Computed values

When cassiterite (SnO2) (uniaxial [110] strain of +0.8%) is calculated with HISS, the calculated direct gap E_g,dir is 4.336 eV, the E(ε) − E(0) is 0.867 meV/atom and the longitudinal stress in uniaxial tension (+) or compression (−) is 3.161 GPa. Experiment gives unstrained SnO2 (P42/mnm) a band gap of 3.6 eV (300 K, optical).

When SrCaTe4 [P4/nbm] is calculated with DFT-r2SCAN, the reciprocal of the direction-averaged inverse hole effective mass is 0.341 m0.

We ran DFT-PBEsol on TiMoAs [P-62m] and found that its mean density of states in a window of roughly ±0.2 eV centred on E_F is 0.396 states/eV per atom.

When Zn3STe2 [P3m1] ([1-100] axis strained by +1%, remaining dimensions unchanged) is calculated with SevenNet-0+D3(BJ) (machine-learned potential), the E(ε) − E(0) is 0.553 meV/atom and the longitudinal stress in uniaxial tension (+) or compression (−) is 0.684 GPa.

When CaMgMn4O10 [Amm2] is calculated with vdW-DF-cx (remark: not the ground state; doubtful: it includes the strain energy of another functional's geometry), the ΔE_f is -1.90 eV atom⁻¹.

When CO2 [P4_2/mnm] (at p = 4 GPa) is calculated with PET-MAD-S 1.6+D3(BJ) (machine-learned potential), the cell volume per atom is 11.4 Å^3/atom. As measured, CO2 (Pa-3) at ambient pressure has a volume of 14.82 Å³/atom (150 K, diffraction).

When CoNiAl2 [Fm-3m] is calculated with PET-OMat-S (machine-learned potential) (remark: without LO-TO splitting), the highest optical phonon frequency at Γ is 340 cm^-1.

We ran r²SCAN+rVV10 on Nb2O5 [Pmma] and found that its effective mass of electrons is 0.55 m0. Measurements on Nb2O5 (phase not stated) find an electron mass of 3 m_e (density-of-states).

When Ga3BN2P2 [P3m1] is calculated with DFT-r2SCAN, the ΔE_f is -0.35 eV atom⁻¹.

We ran DFT-PBEsol on FeNiAl2 [P4/mmm] and found that its cell volume per atom is 11.5 Å^3/atom.

We ran r²SCAN+rVV10 on PtSSe [P3m1] (ε_biax = +3% in the (0001) plane) and found that its strain along the (0001) plane normal is -6.495 %.

When TiCoCu [I4mm] is calculated with PBEsol+DMFT, the maximum PM-phase persistent d-shell moment is 0.370 Bohr magnetons, the largest unscreened (instantaneous) d-shell local moment is 1.619 Bohr magnetons and the m*/m_band is 1.472.

When BaTa4O6 [P4/mmm] is calculated with SevenNet-0 (machine-learned potential) (remark: without LO-TO splitting), the highest optical phonon frequency at Γ is 485 cm^-1.

When CsLaCdSe3 [Cmcm] (at the lattice parameters of CsLaCdTe3) is calculated with DFT-r2SCAN, the calculated direct gap E_g,dir is 2.325 eV.

We ran DFT (LDA) on AuCuFe2O4 [P-6m2] (ε_biax = -1.2% in the (0001) plane) and found that its magnetic moment is 0.76 μB/atom.

When Sc4Pt3Zn [P4/mmm] is calculated with DFT-PBEsol, the bulk modulus is 129 GPa.

When Zn3CdGa2N2O4 [P1] (-1.5% uniaxial strain along [100]) is calculated with DFT-HSE06, the calculated energy gap is 2.21 eV.

We ran DFT-PBEsol on Cu2CdHfSe4 [P1] and found that its ΔE_f is -0.49 eV atom⁻¹.

When AlB2-type NbB2 [P6/mmm] is calculated with optB88-vdW, the cell volume per atom is 9.3 Å^3/atom.

We ran BEEF-vdW on Hf3S5Te [P3m1] (+1.2% biaxial strain in the (0001) plane) and found that its cell volume per atom is 26.0 Å^3/atom.

When LiIrSi2O6 [R3] is calculated with AM05, the calculated energy gap is 2.64 eV.

We ran GW (G₀W₀@HSE06) on Co4AsP3O4 [Cm] and found that its calculated direct gap E_g,dir is 2.409 eV.

When Na2MgZrSeS3 [P1] is calculated with PET-OMAD-S (machine-learned potential), the ΔE_f is -1.43 eV atom⁻¹.

We ran TM on MgHf2O5 [Cmcm] and found that its reciprocal of the direction-averaged inverse hole effective mass is 1.025 m0 and its median optical transition energy is 9.118 eV.